According to r2SCAN, In3AgNi8 (space group P-6m2) (remark: doubtful: it includes the strain energy of another functional's geometry) has a heat of formation of 0.09 eV atom⁻¹.
According to PBEsol, In2BiLaO6 (space group Pmn21) (-0.5% biaxial strain in the (010) plane) has a median energy of optical transitions of 6.370 eV, an E_strain of 0.529 meV per atom and an avg. in-plane stress (+ = tension) of -1.007 GPa.
At the r2SCAN level, ordered PbHf0.5Zr0.5O3 (space group P4/mmm) shows a heat of formation of -2.77 eV atom⁻¹.
According to PET-OMat-S (machine-learned potential), PtZr3Hf3Sb2 (space group P-62m) (-1% biaxial strain in the (0001) plane) has an atomic volume of 21.7 Å3/atom.
According to B1WC, AuYTe2 (space group P-3m1) has a calculated lowest direct bandgap of 1.368 eV.
According to r2SCAN, MoRu3Si2 (space group P4/mmm) has a heat of formation of -0.47 eV atom⁻¹.
At the SevenNet-l3i5+D3(BJ) (machine-learned potential) level, Ba3Mg2Cu2As4 (space group P-3m1) (on the lattice of Ba3Mg2Cu2Sb4) shows a Voigt–Reuss–Hill shear modulus of 19.02 GPa, a Young's modulus (Voigt–Reuss–Hill average) of 44.12 GPa, a C11 of 52.27 GPa, a C12 of 10.83 GPa, a C13 of 5.47 GPa and a C33 of 47.34 GPa.
According to HSE03, CuCoO4 (space group I41md) has a maximum local spin moment of 0.829 μB.
At the r2SCAN+rVV10 level, Pt3ScGe (space group P4mm) shows a calculated electronic band gap of 0.00 eV.
At the LDA level, Pb2Si11C (space group Imm2) (remark: doubtful: it includes the strain energy of another functional's geometry) shows a heat of formation of 0.34 eV atom⁻¹.
At the r2SCAN level, InSb (space group P63/mmc) (on the lattice of InAs) shows a K_0 of 131 GPa. In experiments on unstrained InSb (zincblende, F-43m), the bulk modulus is 47 GPa.
At the PBEsol level, Heusler InCo2Fe shows an atomic volume of 12.7 Å3/atom. When InCo2Fe (Fm-3m) is measured, the volume is 11.67 Å³/atom (diffraction).
At the HSE06 level, Sn2CoLa6 (space group P-62m) (+1.5% biaxial strain in the (0001) plane) shows an atomic volume of 31.4 Å3/atom.
According to DD-r2SCANH, C14H12O8S4 (space group P-1) (-0.5% uniaxial strain along [001]) has a calculated electronic band gap of 2.78 eV.
At the LDA level, half-Heusler PbAuDy shows a DOS within ~0.2 eV of E_F of 5.893 states/eV per atom, an average electron speed at the Fermi level of 0.317 10⁵ m/s, a spin polarization P close to the Fermi level of -96.30 % and a maximum local spin moment of 4.698 μB.
At the PET-MAD-S 1.6+D3(BJ) (machine-learned potential) level, GaSrSiH (space group P3m1) (+2.4% biaxial strain in the (10-10) plane) (remark: without LO-TO splitting) shows a maximum zone-center phonon frequency (no LO-TO splitting) of 1084 cm-1.